1T-VSe<sub>2</sub> (space group P-3m1), at 0.5 GPa / rVV10 / calculated bandgap: 0.00 eV
ZrTaAg<sub>8</sub> (space group C2/m) / HSE06 / calculated bandgap: 0.00 eV
HfTi<sub>2</sub>VO<sub>8</sub> (space group C222), +1.6% biaxial strain in the (100) plane / HSE06 / calculated bandgap: 2.49 eV
Ba<sub>2</sub>La<sub>2</sub>ZnW<sub>2</sub>O<sub>12</sub> (space group R-3) / PBEsol / calculated bandgap: 3.19 eV; vs measured: band gap = 3.75 eV (powder, diffuse reflectance)
Li2VF6 (space group P-31m) / mTASK / calculated bandgap: 0.91 eV
C<sub>10</sub>H<sub>10</sub>Au<sub>2</sub>Cl<sub>2</sub>N<sub>2</sub>S<sub>2</sub> (space group P-1) / HSE06+D3 / calculated bandgap: 3.11 eV
Y<sub>2</sub>IrPd<sub>3</sub> (space group R-3m), at 4 GPa / HSE06 / calculated bandgap: 0.00 eV
SiGe (space group P3m1) / HSE06 / calculated bandgap: 1.16 eV; vs measured: Si0.5Ge0.5 (alloy, amorphous): optical gap = 1.43 eV (film, hydrogenated a-Si,Ge:H, about 50 at.% Ge, magnetron sputtered, Tauc plot)
AgSbS16F6 (space group C2/c), at 1.5 GPa / r2SCAN+D3(BJ) / calculated bandgap: 2.65 eV
LaBiO<sub>2</sub> (space group R-3m) / OFR2 / calculated bandgap: 0.00 eV
NiCu (space group Pm-3m) / GW (G₀W₀@PBEsol) / calculated bandgap: 0.00 eV
NbSeS (space group P-3m1), P-3m1 order with 12% unlike pairs / HSE06+D3(BJ) / calculated bandgap: 0.00 eV